Simulation summary

With DFT (PBE), we obtain for NiRuSi4 (P4/mmm) ((110)-plane biaxial strain: -1.5%) a density of states within about 0.2 eV of the Fermi energy of 0.372 states/eV per atom, an E_strain of 3.077 meV per atom and a mean in-plane normal stress in the tension-positive convention of -2.027 GPa.

With PW91, we obtain for Al2NiCo (P4/mmm) (under +4.5% shear between [100] and [001]) a density of states within about 0.2 eV of the Fermi energy of 0.457 states/eV per atom, a mean magnitude of the group velocity on the Fermi surface of 4.864 10⁵ m/s, a spin polarisation in the vicinity of the Fermi level of 20.21 % and a maximum site-projected spin moment of 0.532 Bohr magnetons.

With LAK, we obtain for NiPdGe2 (Pmn2_1) a density of states within about 0.2 eV of the Fermi energy of 0.283 states/eV per atom.

With rSCAN, we obtain for fcc copper a density of states within about 0.2 eV of the Fermi energy of 0.290 states/eV per atom and a mean magnitude of the group velocity on the Fermi surface of 11.44 10⁵ m/s.

With DFT (LDA), we obtain for NbMoS4 (R3m) (+1.6% uniaxial strain along [1-100]) a density of states within about 0.2 eV of the Fermi energy of 0.420 states/eV per atom, an E_strain of 2.703 meV per atom and a uniaxial tensile stress (negative in compression) of 3.060 GPa.

With DFT (PBEsol), we obtain for Sn2Si3CGe4 (R3m) ((0001)-plane biaxial strain: +3%, cell clamped out of plane) a density of states within about 0.2 eV of the Fermi energy of 0.093 states/eV per atom, an E_strain of 21.01 meV per atom and a mean in-plane normal stress in the tension-positive convention of 4.843 GPa.

Calculations on rhombohedral antimony (under uniaxial strain of +1.5% in the [11-20] direction, other dimensions fixed) with DFT (LDA) (remark: doubtful) yield a density of states within about 0.2 eV of the Fermi energy of 0.061 states/eV per atom.

With TPSS, we obtain for AlAg (P-6m2) a density of states within about 0.2 eV of the Fermi energy of 0.237 states/eV per atom and a mean magnitude of the group velocity on the Fermi surface of 10.12 10⁵ m/s.

Calculations on CaBaNI (Pmm2) with SCAN yield a density of states within about 0.2 eV of the Fermi energy of 0.059 states/eV per atom.

Calculations on NiAs-type FeS (P63/mmc) (on the lattice of FeSe) with DFT (PBEsol) yield a density of states within about 0.2 eV of the Fermi energy of 1.124 states/eV per atom, a mean magnitude of the group velocity on the Fermi surface of 2.806 10⁵ m/s, a spin polarisation in the vicinity of the Fermi level of -39.12 % and a maximum site-projected spin moment of 2.422 Bohr magnetons. Experiment gives unstrained FeS (NiAs type, P63/mmc) an ordered moment of 4 μB (for Fe).

With DFT (PBE), we obtain for CrMo2Sc (P2/m) ((100)-plane biaxial strain: +1%) a density of states within about 0.2 eV of the Fermi energy of 1.065 states/eV per atom, a mean magnitude of the group velocity on the Fermi surface of 3.512 10⁵ m/s, an E_strain of 2.329 meV per atom and a mean in-plane normal stress in the tension-positive convention of 2.257 GPa.

Calculations on Rb2InCuCl6 (Fm-3m) (-1.2% biaxial strain in the (001) plane) with vdW-DF-C09 yield a density of states within about 0.2 eV of the Fermi energy of 0.095 states/eV per atom.

Calculations on TiNbSr2O6 (P4/mmm) (under +1.5% shear between [110] and [001]) with DFT (PBE) yield a density of states within about 0.2 eV of the Fermi energy of 0.204 states/eV per atom, an E_strain of 0.752 meV per atom and a τ of 1.255 GPa.

With DFT (PBE), we obtain for Hf3MoSi4 (Pm) a density of states within about 0.2 eV of the Fermi energy of 0.481 states/eV per atom, a spin polarisation in the vicinity of the Fermi level of 6.98 % and a maximum site-projected spin moment of 0.430 Bohr magnetons.

With DFT (PBE), we obtain for lithium iron arsenate (LiFeAsO4) (I-4) a density of states within about 0.2 eV of the Fermi energy of 0.691 states/eV per atom, a spin polarisation in the vicinity of the Fermi level of -99.78 % and a maximum site-projected spin moment of 3.521 Bohr magnetons.

Calculations on face-centered cubic silver with DFT (r2SCAN) yield a density of states within about 0.2 eV of the Fermi energy of 0.258 states/eV per atom, a mean magnitude of the group velocity on the Fermi surface of 14.71 10⁵ m/s, a Voigt–Reuss–Hill shear modulus of 29.97 GPa, a VRH Young's modulus of 82.07 GPa, a C11 of 125.9 GPa and a C12 of 94.15 GPa. As measured, Ag (Fm-3m) has a shear modulus of 30.3 GPa (fcc), a Young's modulus of 75.8 GPa (fcc, average), a C11 of 120 GPa (fcc, single crystal, 298 K) and a C12 of 93 GPa (cubic, single crystal, 298 K, adiabatic).

With DFT (r2SCAN), we obtain for Ga4Nb3Ta3 (Amm2) a density of states within about 0.2 eV of the Fermi energy of 0.345 states/eV per atom.

Calculations on AlNi6Au (P4/mmm) with DFT (PBE) yield a density of states within about 0.2 eV of the Fermi energy of 1.130 states/eV per atom, a spin polarisation in the vicinity of the Fermi level of -46.32 % and a maximum site-projected spin moment of 0.362 Bohr magnetons.

Calculations on NiCoSi4 (R-3m) ((10-10)-plane biaxial strain: +1%) with revPBE yield a density of states within about 0.2 eV of the Fermi energy of 0.184 states/eV per atom.

With revTPSS, we obtain for CaCu5-type Co5La a density of states within about 0.2 eV of the Fermi energy of 1.573 states/eV per atom, a spin polarisation in the vicinity of the Fermi level of -81.07 % and a maximum site-projected spin moment of 1.601 Bohr magnetons. Measurements on it find an ordered moment of 1.6 μB (for Co, 293 K, time-of-flight neutron powder diffraction).

Calculations on MoTiSe2Te2 (P-6m2) with optB88-vdW yield a density of states within about 0.2 eV of the Fermi energy of 0.339 states/eV per atom.

Calculations on ReSSe (R3m) with r²SCAN+D3(BJ) (remark: doubtful) yield a density of states within about 0.2 eV of the Fermi energy of 0.973 states/eV per atom.

Calculations on Cr2AlC (P63/mmc) (on the lattice of V2AlC) with DFT (PBE) yield a density of states within about 0.2 eV of the Fermi energy of 0.801 states/eV per atom, a spin polarisation in the vicinity of the Fermi level of 11.14 % and a maximum site-projected spin moment of 0.740 Bohr magnetons.

With revTPSS, we obtain for TiWO4 (I-4m2) (at 20 GPa) a density of states within about 0.2 eV of the Fermi energy of 0.236 states/eV per atom.

Calculations on Pd3Ni5 (Pm) (-1.2% biaxial strain in the (001) plane) with DFT (PBEsol) yield a density of states within about 0.2 eV of the Fermi energy of 1.917 states/eV per atom, a spin polarisation in the vicinity of the Fermi level of -78.10 %, a maximum site-projected spin moment of 0.787 Bohr magnetons, an E_strain of 3.706 meV per atom and a mean in-plane normal stress in the tension-positive convention of -4.476 GPa.

Calculations on PtPb4 (P4/nbm) (at 6 GPa) with DFT (PBEsol) (remark: doubtful: the k-mesh, or the interpolation on it, may be too coarse) yield a density of states within about 0.2 eV of the Fermi energy of 0.465 states/eV per atom.

Calculations on NbTi2N3 (Immm) ((100)-plane biaxial strain: +2%) with DFT (PBEsol) yield a density of states within about 0.2 eV of the Fermi energy of 0.447 states/eV per atom.

Calculations on HgPt3 (Pm-3m) ((111)-plane biaxial strain: +1.6%) with DFT (r2SCAN) yield a density of states within about 0.2 eV of the Fermi energy of 0.925 states/eV per atom, a mean magnitude of the group velocity on the Fermi surface of 4.083 10⁵ m/s, an E_strain of 3.891 meV per atom and a mean in-plane normal stress in the tension-positive convention of 2.438 GPa.

Calculations on TiNi2Sb (P63/mmc) (on the lattice of HfNi2Sb) with DFT (PBEsol) yield a density of states within about 0.2 eV of the Fermi energy of 0.837 states/eV per atom.

Calculations on Ni (Fm-3m) with DFT (PBE) yield a density of states within about 0.2 eV of the Fermi energy of 1.698 states/eV per atom, a mean magnitude of the group velocity on the Fermi surface of 2.841 10⁵ m/s, a spin polarisation in the vicinity of the Fermi level of -79.86 %, a maximum site-projected spin moment of 0.709 Bohr magnetons, a Voigt–Reuss–Hill shear modulus of 93.20 GPa and a VRH Young's modulus of 240.7 GPa. Experiment gives Ni (Fm-3m) an ordered moment of 0.62 μB (for Ni, neutron scattering), a shear modulus of 76 GPa (electroformed) and a Young's modulus of 210 GPa (fcc).

With DFT (LDA), we obtain for GaV3Ti3Ge (R3) a density of states within about 0.2 eV of the Fermi energy of 1.676 states/eV per atom.

Calculations on a two-dimensional structure of SnTaS4 (ε_biax = +1.2% in plane) with DFT (PBE) yield a density of states within about 0.2 eV of the Fermi energy of 0.423 states/eV per atom and an average in-plane stress σ2D (+ tensile, − compressive) of 0.841 N/m.